hexagonal BN in P-6m2, No. 187 by r2SCAN+rVV10 → volume 9 Å³ per atom [measured: BN (F-43m): volume = 5.91 Å³/atom (diffraction)]
rock-salt ZnO in Fm-3m, No. 225, +1% uniaxial strain along [110] by SevenNet-l3i5+D3(BJ) (machine-learned potential) → volume 10 Å³ per atom [measured: unstrained ZnO (P63mc): volume = 11.90 Å³/atom (293 K, diffraction)]
orthorhombic MnFe2Ni9 in Cmmm, No. 65, at 9 GPa by PBEsol → volume 10 Å³ per atom
NiWO4 in P2/c by PET-OMat-S (machine-learned potential) → volume 11 Å³ per atom [measured: volume = 10.65 Å³/atom (diffraction)]
rhombohedral Li4Ag2ZnSn in R3m, No. 160 by MACE-MPA-0 (machine-learned potential) → volume 17 Å³ per atom
cubic TiNbRu2 in Fm-3m, No. 225 by PBE → volume 15 Å³ per atom
monoclinic ordered Sn2HgSe1.5Te1.5 in P2/m, No. 10, at 4 GPa by PET-OMat-S (machine-learned potential) → volume 27 Å³ per atom
trigonal ordered GaTe0.5Se0.5 in P3m1, No. 156, +1.6% biaxial strain in the (0001) plane by PBE+D3(BJ) → volume 28 Å³ per atom
CaLa3As3S in P-6m2 by PBEsol → volume 32 Å³ per atom
LaB6 in Pm-3m, +1.5% uniaxial strain along [001] by optB88-vdW → volume 10 Å³ per atom [measured: unstrained LaB6 (Pm-3m): volume = 10.26 Å³/atom (diffraction)]
PbZrO3 in Amm2 by r²SCAN → volume 15 Å³ per atom [measured: volume = 14.36 Å³/atom (diffraction)]
orthorhombic ordered Sn0.5Ge0.5O2 in Cmmm, No. 65 by PBEsol → volume 11 Å³ per atom
tetragonal BaH2GeO4 in I-42d, No. 122 by SevenNet-l3i5 (machine-learned potential) → volume 13 Å³ per atom
monoclinic GeSi2O6 in C2, No. 5 by PBE+D3(BJ) → volume 13 Å³ per atom
orthorhombic SrZnO2 in Pnma, No. 62 by PBEsol (remark: doubtful: this method may have relaxed the cell to another structure than the given one) → volume 13 Å³ per atom [measured: volume = 13.90 Å³/atom (diffraction)]
tetragonal TiRuO4 in P-421m, No. 113, -1% uniaxial strain along [001] by SevenNet-0 (machine-learned potential) → volume 11 Å³ per atom
B2NP in P-6m2 by GFN1-xTB (tight binding) (remark: doubtful: it relaxed to a cell whose proportions differ from the given one's by over 8%) → volume 13 Å³ per atom
monoclinic Cs2Cu3VF12 in C2/m, No. 12 by PBE+U → volume 17 Å³ per atom
hcp Rh in P63/mmc, No. 194 by PBE → volume 14 Å³ per atom [measured: Rh (Fm-3m): volume = 13.75 Å³/atom (diffraction)]
FePtNi3 in I4mm, +1% biaxial strain in the (001) plane by PBE → volume 12 Å³ per atom
InGaSeTe in Fmmm, +1.5% biaxial strain in the (001) plane by PET-MAD-S 1.6 (machine-learned potential) → volume 29 Å³ per atom
hcp Cu by GFN1-xTB (tight binding) → volume 14 Å³ per atom [measured: Cu (Fm-3m): volume = 11.81 Å³/atom (diffraction)]
monoclinic BaNi2As2 in C2/m, No. 12, +2.4% biaxial strain in the (001) plane by PET-OMAD-S (machine-learned potential) → volume 20 Å³ per atom
tetragonal LaAuSb2 in P4/nmm, No. 129 by PBEsol → volume 25 Å³ per atom [measured: volume = 25.66 Å³/atom (diffraction)]
tetragonal LiLaTi2O6 in I-42m, No. 121 by PBEsol → volume 11 Å³ per atom
monoclinic GeZrO4 in P21/m, No. 11 by SevenNet-l3i5 (machine-learned potential) → volume 12 Å³ per atom [measured: GeZrO4 (I41/a): volume = 10.41 Å³/atom (diffraction)]
monoclinic CoPtNi2Si4 in Pm, No. 6, +1% biaxial strain in the (001) plane by SevenNet-l3i5 (machine-learned potential) → volume 13 Å³ per atom
In2GaN3 in Cm, -2.4% uniaxial strain along [001] by PBE → volume 14 Å³ per atom
Ba2SrPbHf4O12 in I4/mmm, -1.6% uniaxial strain along [100] by PET-OMat-S (machine-learned potential) → volume 14 Å³ per atom
trigonal ordered MoSe1.5Te0.5 in P3m1, No. 156, -2% biaxial strain in the (0001) plane by PET-OMAD-S+D3(BJ) (machine-learned potential) → volume 19 Å³ per atom
monoclinic Ca3CrNiO6 in C2/c, No. 15 by PBE+U → volume 12 Å³ per atom
orthorhombic ordered Zr0.5Ti0.5Si2 in Amm2, No. 38, +3% biaxial strain in the (001) plane by PET-MAD-S 1.6 (machine-learned potential) → volume 16 Å³ per atom